Simulation summary

In the lab, TaO2 (I41/a) shows a volume of 11.31 Å³/atom (diffraction). We ran SCAN+rVV10 on rutile TaO2 [P42/mnm] and found that its atomic volume is 11.6 Å³/atom.

We ran r2SCAN on YPd [Cmcm, No. 63] (under uniaxial strain of +2.4% in the [010] direction) (remark: doubtful) and found that its E_strain is 3.183 meV atom⁻¹.